First-principles data

ordered Mg0.5Zn1.5SnO4 (Imm2, no. 44); DD-PBE0; calculated width of the largest electronic gap close to E_F: 3.864 eV; calculated occupied-unoccupied gap: 3.864 eV
USbTe(1 0 0) (P4/nmm, no. 129), 8.5 Å thick; HSE03; calculated energy gap: 0.00 eV; vs experiment: bulk USbTe (P4/nmm): band gap 0 eV (a metal, no gap)
ZrNi2Si2 (I4/mmm, no. 139), indium atom occupying a silicon lattice site (In_{Si}), substitution level 1/10; r²SCAN+SOC; density of states within about 0.4 eV of the Fermi energy: 0.599 states/eV per atom
ordered CaMg1.5Zn0.5 (R-3m, no. 166), neutral oxygen in an interstitial position (O_{i}), cell size N_atoms = 24; DFT-r2SCAN; density of states within about 0.4 eV of the Fermi energy: 0.538 states/eV per atom
BaMgGa3(1 0 0) (I-4m2, no. 119), 13.5 Å thick; HISS; density of states within about 0.2 eV of the Fermi energy: 0.368 states/eV per atom
K2BaCuN6O12 (Fmmm, no. 69); DFT-PBEsol; density of states within about 0.4 eV of the Fermi energy: 0.131 states/eV per atom; spin polarization ratio near the Fermi energy: -31.05 %; maximum spin magnetic moment on a single atom: 0.481 μ_B
Ba2Sr6Ca(1 1 0) (C2/m, no. 12), 10.8 Å thick; HSEsol; density of states within about 0.2 eV of the Fermi energy: 1.187 states/eV per atom
Cd3HgSe4 (Pmn21), Tl substituting for Hg, 1 in 4; DFT-HSE06 (remark: doubtful: it includes the strain energy of another functional's geometry); substitutional energy: 0.72 eV
Ag2TcI6 (R-3, no. 148); r²SCAN+rVV10; density of states within about 0.4 eV of the Fermi energy: 0.835 states/eV per atom
MnTa2F12 (P-1, no. 2), ultrathin sheet, 1 monolayer; SOGGA; calculated energy gap: 2.69 eV
Fe2P2O7, (010) film, about 12 Å thick, with Cr for the outermost Fe; DFT-r2SCAN; maximum spin magnetic moment on a single atom: 3.494 μ_B
Mn3Co2 (C2/m), (110) surface, 8.8 Å film; SG4 (remark: doubtful); electron work function: 4.29 eV
TaPtSe5 (Cmcm), sheet, 1 layer; HSE06+D3(BJ); electron work function: 5.68 eV
Li2InSbSe4 (I-4m2, no. 119); DFT-PBEsol; enthalpy of formation: -0.71 eV/atom
LaZr8(0 0 1) (I4/mmm, no. 139), 6.8 Å thick; DFT-r2SCAN; average nearest-neighbour interatomic distance: 3.093 Å; separation of the film's two opposite outermost atomic planes: 5.467 Å; smallest interatomic separation: 3.043 Å
HgZn7S7Te (Pm), Cl substituting for S (site 4 of 7), 14.3% Cl; vdW-DF-cx; calculated width of the largest electronic gap close to E_F: 0.242 eV; calculated occupied-unoccupied gap: 0.000 eV